Calculated properties

Formula	Space group	System	Functional	Result	lab value
Ca2PtN2	I4/mmm	neutral Ca vacancy, Ca-rich	DFT (r2SCAN)	ΔEf 5.1 eV	-
Fe2Zn11	#217	-	DFT (r2SCAN)	density 7.80 g/cc; energy relative to competing phases 13 meV per atom; E_coh 1.97 eV/atom; density of states at the Fermi energy 0.33 per eV per atom	-
Ho(TeO3)Cl	#62	-	r2SCAN+rVV10	cell volume per atom 19 Å³ per atom	volume = 19.18 Å³/atom (diffraction)
Cs2Pb2Te3(010) surface	#15	-	r2SCAN+rVV10	surface energy 0.2 J/m²	-